Na2Li2TaNb3Te8 [Cm] | PET-MAD-S 1.6 (machine-learned potential) | transverse acoustic velocity vT in polycrystalline form: 2.206 km s⁻¹ | Debye temperature from elastic constants: 251.7 K
HfPtS4 [C2/m], 2D sheet, 2 layers | HSE06+D3(BJ) | ionization potential (IP): 6.7 eV
ZrV2SnSe8 [C2], 2D sheet, 1 layer | rVV10 | vacuum work function: 5.6 eV
ZnV2O4 [I41/amd] | optB86b-vdW+SOC | density of states N(E) averaged over approximately EF ± 0.4 eV: 0.601 states/eV per atom | maximum atom-resolved spin moment: 1.536 μ_B | largest absolute orbital contribution to an atom's magnetic moment: 0.044 μ_B [observed: ordered moment 0.65 μB (for V, 1.8 K, neutron powder diffraction)]
Ir4Ni5 [I4/mmm] | r²SCAN-L | density of states N(E) averaged over approximately EF ± 0.4 eV: 1.478 states/eV per atom
Sc4Ru3In [P4/mmm], Mg replacing Sc, 1 in 16 | DFT (r2SCAN) | ΔE_sub: 1.2 eV
Y3IrO [Cmcm] | GAM | computed band gap: 0.0 eV
Y3Co2Ni (110) [P4/mmm], 4.7 Å film | DFT (PBEsol) | computed band gap: 0.0 eV
K5AuO2Te [P4/mmm], Mg replacing Au, 1 in 4 | PBE0 | computed largest Eg near the Fermi energy: 1.545 eV | computed gap between the highest occupied and lowest unoccupied levels: 0.968 eV | net spin magnetization integrated over the cell: 1 μ_B | maximum atom-resolved spin moment: 0.026 μ_B
Ta2TiC2Si [I4mm], neutral Si vacancy, 30-atom cell | DFT (PBEsol) | density of states N(E) averaged over approximately EF ± 0.4 eV: 0.401 states/eV per atom
In5GaN4As2 [P1] | hybrid DFT (HSE06) | density of states N(E) averaged over approximately EF ± 0.4 eV: 0.050 states/eV per atom
Ta14WMo [P4/mmm], neutral Ta vacancy (site 4 of 5), 32-atom cell | MVS | density of states N(E) averaged over approximately EF ± 0.4 eV: 1.046 states/eV per atom
AlCu [P21/m], (010) surface, 10.0 Å film | DFT (PBEsol) | surface energy: 1.5 J m-2
CsYbS2 [R-3m], (11-20) surface, 5.9 Å film | DFT (r2SCAN) (remark: 4f levels left out) | computed smallest direct gap: 2.253 eV
TiTa2W3 [P4/mmm], Hf substituting for Ta, 1 in 8 | DFT (r2SCAN) | ΔE_sub: 0.7 eV
LaAg2Al2 [P4/nmm] | r²SCAN+D3(BJ)-ATM | heat of formation: -0.4 eV atom⁻¹
NbPt2 [Immm], In substituting for Pt, 1 in 18 | DFT (PBEsol) (remark: doubtful) | ΔE_sub: 1.0 eV
Ge2VF8 [C2/m], neutral native Ge interstitial, 33-atom cell | rVV10 | largest host-atom relaxation distance: 0.787 angstrom
MgHg2Se3 [Cm] | DFT (r2SCAN) | electron effective mass: 0.04 m_e
Hf5CuSb3 [P63/mcm], Bi replacing Sb, 1 in 12 | r²SCAN+D3(BJ)-ATM+SOC (remark: doubtful: it includes the strain energy of another functional's geometry) | ΔE_sub: 1.1 eV
Sn2Ge3C (100) [Imm2], 7.8 Å film | DFT (PBEsol) | electron affinity: 4.2 eV
LuScTa2O8 [P2], neutral O vacancy (next to 1 Lu, 1 Sc and 1 Ta), 24-atom cell, from the pure elements | MACE-MPA-0+D3(BJ) (machine-learned potential) | E_form: 6.9 eV
Rb3KIn4Sb4H4 [R3m] | DFT (PBEsol) | V/N: 29 Å³ per atom
Cs2PoAt6 [Fm-3m] | hybrid DFT (HSE06) | V/N: 52 Å³ per atom